Calculated properties

Within GGA-PBEsol, Hf3RhMn2Al3 in P-62m is found to have an atomic volume of 15.9 Å³/atom.
trigonal AgCoCu2Al6 in P3m1 was studied in GGA-PBEsol, where its atomic volume equals 14.9 Å³/atom.
ZrNi2Sb2 in I4/mmm was studied in PET-OMat-S (machine-learned potential), where its bulk modulus equals 117 GPa.
Within HSE12s, trigonal CoIrNiSi6 in P3m1 is found to have a DOS near E_F (about ±0.2 eV) of 0.176 states/eV per atom.
orthorhombic Mn3CP in Cmcm was studied in r²SCAN, where its formation energy equals -0.33 eV atom⁻¹.
monoclinic C10H4Cl4N2O2 in C2/c was studied in HSE06+D3(BJ), where its computed lowest direct band-gap energy E_dir equals 3.756 eV.
Within HISS, triclinic C6H6N4O2 in P-1 (+3% biaxial strain in the (001) plane, other dimensions held) is found to have a computed band-gap energy of 4.74 eV.
cubic Cs3AsS4 in I-43m was studied in AM05, where its hole effective mass (harmonic mean over directions) equals 2.620 m0.
tetragonal Sr5Ag in P4/mmm was studied in PET-MAD-S 1.6 (machine-learned potential), where its c44 equals 10.98 GPa, its polycrystalline Poisson's ratio ν (Hill average) equals 0.217, its longitudinal acoustic velocity (polycrystalline average) equals 2.901 km s⁻¹, its transverse wave speed c_T in a polycrystalline solid equals 1.744 km s⁻¹ and its Debye temperature from elastic wave velocities equals 159.8 K.
Within GGA-PBEsol, rhombohedral CdBe4SSe4 in R3m is found to have a hole effective mass (harmonic mean over directions) of 0.494 m0.
rhombohedral C4F6 in R-3m was studied in DFT-LDA, where its atomic volume equals 12.1 Å³/atom.
Within GGA-PBEsol, CdGeP2 in Cm is found to have an atomic volume of 22.8 Å³/atom. When CdGeP2 (I-42d) is measured, the volume is 22.15 Å³/atom (diffraction).
Within WC, orthorhombic FePt2Ni in Pmmm is found to have a magnetic moment of 1.01 μB/atom.
hexagonal Ag2Sn3 in P63/mmc was studied in GGA-PBEsol, where its atomic volume equals 23.8 Å³/atom.
orthorhombic LuFeSi in Pnma was studied in GGA-PBEsol, where its bulk modulus equals 141 GPa.
Within PBEsol+SOC, hexagonal Lu2AsTe in P63/mmc (on the lattice of Sc2AsTe) is found to have a DOS near E_F (about ±0.2 eV) of 0.387 states/eV per atom.
Within GGA-PBEsol, monoclinic La2SSe2 in C2/m is found to have a CBM effective mass of 0.57 m0.
Within TASK, orthorhombic CaPb2Te3 in Immm is found to have a computed lowest direct band-gap energy E_dir of 2.237 eV.
trigonal Ni5Cu3In4 in P3m1 (at 8 GPa) was studied in r²SCAN, where its length of lattice vector a equals 4.194 Å, its c equals 10.44 Å, its mass per unit volume equals 9.855 g/cm³, its mean nearest-neighbour distance equals 2.537 Å, its shortest Cu–neighbor distance in the first coordination shell equals 2.485 Å and its longest Cu–neighbour distance in the first coordination sphere equals 3.012 Å.
Within PET-MAD-S 1.6 (machine-learned potential), orthorhombic Zr3Ir2PdGaAl2 in Amm2 is found to have an atomic volume of 17.3 Å³/atom.
211 MAX phase Ti2AlC (-2% uniaxial strain along [1-100]) was studied in r²SCAN, where its length of lattice vector a equals 3.012 Å, its c equals 13.76 Å, its mass per unit volume equals 4.091 g/cm³, its mean nearest-neighbour distance equals 2.280 Å, its shortest C–neighbor distance in the first coordination shell equals 2.080 Å and its longest C–neighbour distance in the first coordination sphere equals 2.102 Å. Experimentally, unstrained Ti2AlC (211 MAX phase, P63/mmc) has a density of 4.1 g/cm³. Experimentally, unstrained Ti2AlC (MAX phase, P63/mmc) has a = 3.04, c = 13.6 Å.
Within HSE12, orthorhombic MnFe8Pt2Ni in Pmm2 is found to have a magnetic moment of 2.50 μB/atom.
rhombohedral IrSn in R-3m was studied in WC, where its DOS near E_F (about ±0.4 eV) equals 0.599 states/eV per atom.
Within r²SCAN, trigonal CaZrSeO6 in P312 is found to have a bulk modulus of 110 GPa.
CuAu-type CuGaS2 was studied in DFT-LDA, where its atomic volume equals 17.8 Å³/atom. In experiments on CuGaS2 (I-42d), the volume is 18.75 Å³/atom (diffraction).
Within DFT-LDA, orthorhombic NbAu5 in Cmmm is found to have a DOS near E_F (about ±0.2 eV) of 0.887 states/eV per atom.
SiS2-type BeI2 was studied in r2SCAN+D3(BJ), where its atomic volume equals 34.5 Å³/atom. Experiment gives it a volume of 34.29 Å³/atom (diffraction).
Within SOGGA, triclinic C22H10Cl4N2 in P-1 (at 1 GPa) is found to have a CBM effective mass of 1.79 m0.
Within HSE, monoclinic CuBa2Fe2N3 in C2/c is found to have a magnetic moment of 0.00 μB/atom.
monoclinic BaTeF6 in C2/m was studied in HSE, where its computed band-gap energy equals 5.64 eV.
triclinic C18H15ClF3NO in P1 was studied in TASK (remark: doubtful), where its hole effective mass (harmonic mean over directions) equals 6.054 m0.
Within r²SCAN, Nb2Co2Al in Immm is found to have a formation energy of -0.19 eV atom⁻¹.